{"formula": "Mn2PbRb3Br9", "sg": "P-3m1, trigonal", "xc": "r²SCAN+U+rVV10", "spacing between the uppermost valence band and the next one of like spin [eV]": 0.48}
{"formula": "AlPd5Ni2", "sg": "Pbam, orthorhombic", "xc": "r2SCAN meta-GGA", "maximum spin moment within an atomic sphere [μ_B]": 1.03, "energy of the most stable non-altermagnetic spin configuration with respect to the most stable altermagnetic one [meV per magnetic atom]": -31}
{"formula": "X2-LSO", "experiment": "optical gap = 6.6 eV (8 K)", "xc": "HSE06 hybrid DFT", "computed minimum direct energy gap [eV]": 6.25, "computed band-gap energy (incl. SOC) [eV]": 6.24, "computed direct band gap with SOC [eV]": 6.24}
{"formula": "VMn2NaF8", "sg": "Cmmm, orthorhombic", "xc": "r²SCAN+U shifted to the HSE06 gap", "n(0)": 1.50, "optical permittivity ε_opt": 2.25, "real refractive index (589 nm)": 1.52, "birefringence in the long-wavelength limit": 0.074, "double refraction for 589 nm light": 0.092, "Abbe number (νd)": 35}
{"formula": "InPd2Ba2", "sg": "C2/c, monoclinic", "xc": "r2SCAN meta-GGA", "Drude plasma energy ħΩ_p [eV]": 2.00, "root mean square (RMS) electron velocity on the Fermi surface [×10⁵ m/s]": 3.89, "λ × ρ0 [×10⁻¹⁶ Ω m²]": 52.7, "lowest Drude plasma frequency [eV]": 1.37, "Drude plasma energy (maximum over directions) [eV]": 2.64, "product of resistivity and electron mean free path along the most favourable axis [×10⁻¹⁶ Ω m²]": 32.7}
{"formula": "C12H15Br3", "sg": "P-1", "xc": "HSE06 hybrid DFT", "computed minimum direct energy gap [eV]": 4.12, "computed band-gap energy (incl. SOC) [eV]": 4.02}
{"formula": "VHfLi4O6", "sg": "C2, monoclinic", "xc": "r²SCAN+U", "electron effective mass along the a axis [m0]": 4.2, "me*[010] [m0]": 31}
{"formula": "PtLi2P", "sg": "R3m, rhombohedral", "xc": "r2SCAN meta-GGA", "nearest-neighbour bond length d(Pt–P) [Å]": 2.32, "nearest-neighbour bond length d(Li–P) [Å]": 2.69, "nearest-neighbour bond length d(Li–Pt) [Å]": 2.70}
{"formula": "CaNiMnO(PO4)2", "sg": "Pnma", "xc": "HSE06 hybrid DFT", "largest unsigned sphere-projected magnetic moment among manganese sites [μ_B]": 2.39, "largest unsigned sphere-projected magnetic moment among nickel sites [μ_B]": 1.72}
{"formula": "Ir8ScY3", "sg": "R3m, rhombohedral", "xc": "r2SCAN meta-GGA", "average Y Bader charge [e]": 1.74, "average Sc Bader charge [e]": 1.66, "average Ir Bader charge [e]": -0.86}
{"formula": "NbCo4Al5", "sg": "P4/mmm", "xc": "r2SCAN meta-GGA", "PDOS(EF) of niobium 4d orbitals per eV per atom of Nb": 0.66, "PDOS(EF) of cobalt 3d orbitals per eV per atom of Co": 0.42, "PDOS(EF) of aluminum 3p orbitals per eV per atom of Al": 0.12}
{"formula": "VCr3", "sg": "Immm", "xc": "r2SCAN meta-GGA", "average V Bader charge [e]": 0.45, "average Cr Bader charge [e]": -0.15}
{"formula": "Mn2Co2GeSi", "sg": "Pmc21", "xc": "r2SCAN meta-GGA", "nearest-neighbour bond length d(Co–Si) [Å]": 2.24, "nearest-neighbour bond length d(Co–Ge) [Å]": 2.30, "nearest-neighbour bond length d(Mn–Si) [Å]": 2.56}
{"formula": "MnTlBr4", "sg": "P-1, triclinic", "xc": "r²SCAN+U+rVV10", "conduction-band effective mass at 2° from [1−10] [m0]": 0.48, "conduction-band effective mass at 4° from [111] [m0]": 1.4, "conduction-band effective mass at 32° from [11−1] [m0]": 11}
{"formula": "PtGeSe", "sg": "P2_13, cubic", "xc": "r2SCAN meta-GGA", "average Pt Bader charge [e]": -0.43, "average Ge Bader charge [e]": 0.77, "average Se Bader charge [e]": -0.34}
{"formula": "C7H3NO4Zn", "sg": "Pna2_1, orthorhombic", "xc": "r²SCAN+rVV10", "C11 [GPa]": 23.4, "C12 [GPa]": 22.3, "C13 [GPa]": 19.9, "C22 [GPa]": 36.6, "C23 [GPa]": 33.6, "C33 [GPa]": 99.8}
{"formula": "Ag3Au4Al2", "sg": "C2/m", "xc": "r2SCAN meta-GGA", "ε2 at 0.5 eV excluding the intraband (Drude) term": 83, "ε2 at 0.75 eV excluding the intraband (Drude) term": 62, "ε2 at 1 eV excluding the intraband (Drude) term": 53, "ε2 at 1.25 eV excluding the intraband (Drude) term": 36, "ε2 at 1.5 eV excluding the intraband (Drude) term": 25, "ε2 at 2 eV excluding the intraband (Drude) term": 12}
{"formula": "Ga2Sc", "sg": "Imma, orthorhombic", "xc": "r2SCAN meta-GGA", "ε2 at 0.5 eV excluding the intraband (Drude) term": 53, "ε2 at 0.75 eV excluding the intraband (Drude) term": 41, "ε2 at 1 eV excluding the intraband (Drude) term": 29, "ε2 at 1.25 eV excluding the intraband (Drude) term": 23, "ε2 at 1.5 eV excluding the intraband (Drude) term": 20, "ε2 at 2 eV excluding the intraband (Drude) term": 21}
{"formula": "Ag4Au3Sn", "sg": "Immm", "case": "119Sn Mössbauer spectrum", "xc": "r2SCAN meta-GGA", "isomeric shift of Sn referred to CaSnO3 or SnO2 [mm/s]": 2.27, "tin quadrupole splitting Δ [mm/s]": 0.51, "Vzz(Sn) [×10²¹ V/m²]": -5.69, "electric field gradient asymmetry η at the tin nucleus": 0.73}
{"formula": "Al13Au9Y4", "sg": "P-6m2, hexagonal", "xc": "r2SCAN meta-GGA", "intensity reflection coefficient at 450 nm [%]": 51, "intensity reflection coefficient at 550 nm [%]": 48, "intensity reflection coefficient at 633 nm [%]": 52, "intensity reflection coefficient at 650 nm [%]": 53}
{"formula": "BaAtCl", "sg": "Pnma, orthorhombic", "xc": "r²SCAN+rVV10", "Ba 5p electron count per atom (filled states)": 6.0, "occupied Ba 5p band centre relative to the VBM [eV]": -12.05, "At 6p electron count per atom (filled states)": 5.7, "occupied At 6p band centre relative to the VBM [eV]": -1.03, "Cl 3p electron count per atom (filled states)": 5.8, "occupied Cl 3p band centre relative to the VBM [eV]": -2.57}
{"formula": "Ca2Ge7O16", "sg": "P-4b2, tetragonal", "xc": "r2SCAN meta-GGA", "average Ca Bader charge [e]": 1.65, "average Ge Bader charge [e]": 2.53, "average O Bader charge [e]": -1.31}
{"formula": "Ir3Zn5", "sg": "I4/mmm", "xc": "r2SCAN meta-GGA", "nearest-neighbour bond length d(Ir–Zn) [Å]": 2.58, "nearest-neighbour spacing d(Zn–Zn) [Å]": 2.62}
{"formula": "Ga3Al5", "sg": "Fmmm", "xc": "r2SCAN meta-GGA", "elastic shear modulus [GPa]": 19.0, "modulus of elasticity in tension [GPa]": 52.8, "Poisson ratio": 0.39, "density [g/cm3]": 4.37, "bulk modulus under hydrostatic loading [GPa]": 78.2, "universal anisotropy factor AU": 0.52}
{"formula": "LaBa2SbO6", "sg": "C2/m, monoclinic", "xc": "r²SCAN shifted to the HSE06 gap", "energy at which direct absorption first reaches 1 per micrometre [eV]": 6.25, "computed optical absorption onset relative to Eg [eV]": 0.44, "energy at which direct absorption first reaches 10 per micrometre [eV]": 6.56, "direct absorption coefficient at 589 nm [per μm]": 0.00, "ideal solar cell efficiency η (thickness L = 0.5 μm, direct absorption) [%]": 0.0}
{"formula": "Ti4C2BiSb", "sg": "P-6m2, hexagonal", "xc": "r2SCAN meta-GGA", "hyperbolic spectral bandwidth Δ(ħω) [eV]": 0.00, "avg. Im ε_inter for λ from 800 to 2500 nm": 33}
{"formula": "YPdCuSn2", "sg": "I-4m2", "xc": "r2SCAN meta-GGA", "avg. Bader vol. (Y) [Å³]": 17.9, "avg. Bader vol. (Pd) [Å³]": 21.9, "avg. Bader vol. (Cu) [Å³]": 16.1, "avg. Bader vol. (Sn) [Å³]": 25.0}
{"formula": "Zn3Ni13", "sg": "Amm2, orthorhombic", "xc": "r2SCAN meta-GGA", "mean atomic volume [Å3/atom]": 11}
{"formula": "MgCdP2O7", "sg": "C2", "xc": "r2SCAN meta-GGA", "Vzz(P) [×10²¹ V/m²]": 6.29, "electric field gradient asymmetry η at the phosphorus nucleus": 0.18}
{"formula": "Al2MgTe4", "sg": "I-4, tetragonal", "xc": "r²SCAN+rVV10", "effective mass of electrons in the (001) plane [m0]": 0.57, "electron effective mass along the c axis [m0]": 0.51}
{"formula": "MoYSr2O6", "sg": "C2/m, monoclinic", "xc": "r²SCAN+U", "C44 [GPa]": 51.1, "C55 [GPa]": 87.8, "C66 [GPa]": 43.2, "C15 [GPa]": 16.8, "C25 [GPa]": -20.8, "C35 [GPa]": -21.7}
{"formula": "Pd4MgLa2Si3", "sg": "P-4m2, tetragonal", "xc": "r2SCAN meta-GGA", "C11 [GPa]": 182, "C12 [GPa]": 59.2, "C13 [GPa]": 99.6, "C33 [GPa]": 152, "C44 [GPa]": 50.0, "C66 [GPa]": 24.1}